DFT results

GGA-PBEsol gives hcp Cr an average volume per atom of 11.5 Å³ per atom. As measured, Cr (Im-3m) has a volume of 11.99 Å³/atom (diffraction).

rVV10 gives Bi2Te3-type In2Te3 in R-3m an average volume per atom of 32.2 Å³ per atom. Experimentally, In2Te3 (F-43m) has a volume of 35.18 Å³/atom (diffraction).

SevenNet-0 (machine-learned potential) predicts that TaMo8 in No. 139 (+1.5% (100) biaxial strain) has an average volume per atom of 16.3 Å³ per atom.

GGA-PBEsol gives Ru8Sn in No. 139 an average volume per atom of 14.1 Å³ per atom.

HSE gives WAl8 in No. 139 an average volume per atom of 15.8 Å³ per atom.

GGA-PBEsol predicts that Mn4Pt2CuAu in No. 21 has an average volume per atom of 13.7 Å³ per atom.

r²SCAN gives Cs2BiF6 in No. 225 an average volume per atom of 22.2 Å³ per atom.

r²SCAN gives RbMgAuTe2 in I-4m2 an average volume per atom of 31.3 Å³ per atom.

SevenNet-l3i5 (machine-learned potential) predicts that Li2MoO4 in Fd-3m has an average volume per atom of 11.2 Å³ per atom. In the lab, Li2MoO4 (R-3) shows a volume of 13.49 Å³/atom (150 K, diffraction).

r²SCAN gives Hg7Se5Te2 in No. 160 an average volume per atom of 31.3 Å³ per atom.

r²SCAN predicts that TaW3Cu2 in No. 65 (+1.5% uniaxial strain parallel to [010]) has an average volume per atom of 15.0 Å³ per atom.

r²SCAN-L predicts that HfCrRuAl in F-43m has an average volume per atom of 15.5 Å³ per atom.

r²SCAN gives Co2AlSi2 in P-3m1 an average volume per atom of 12.0 Å³ per atom.

DFT-LDA predicts that PbSi3C2Ge2 in No. 8 (at a pressure of 1.5 GPa) has an average volume per atom of 17.1 Å³ per atom.

MACE-MPA-0 (machine-learned potential) gives Mn3P in No. 63 (remark: not the ground state) an average volume per atom of 11.5 Å³ per atom. As measured, Mn3P (I-4) has a volume of 12.13 Å³/atom (diffraction).

GGA-PBEsol predicts that Ti7CoCu8 in No. 25 (-3% uniaxial strain parallel to [001]) has an average volume per atom of 13.4 Å³ per atom.

GGA-PBEsol gives Mg3Pt2Ga4 in C2/m an average volume per atom of 16.7 Å³ per atom.

AM05 predicts that Au4MnTe4 in No. 121 has an average volume per atom of 26.7 Å³ per atom.

GGA-PBEsol gives Ru7Pt in Fmm2 an average volume per atom of 13.5 Å³ per atom.

r²SCAN gives HgPbF6 in No. 148 an average volume per atom of 15.9 Å³ per atom.

PET-MAD-S 1.6 (machine-learned potential) predicts that ScZr2Au3Al3 in No. 38 has an average volume per atom of 18.4 Å³ per atom.

r²SCAN+D3(BJ) gives C6H18AlCl3N2 in No. 62 (+2% uniaxial strain parallel to [100]) an average volume per atom of 9.9 Å³ per atom. Experiment gives unstrained C6H18AlCl3N2 (Pnma) a volume of 10.38 Å³/atom (203 K, diffraction).

PET-MAD-S 1.6 (machine-learned potential) gives Zr3Ta5Si8 in No. 6 an average volume per atom of 15.9 Å³ per atom.

MACE-MPA-0 (machine-learned potential) gives Hf3VCo4 in P4/mmm an average volume per atom of 14.6 Å³ per atom.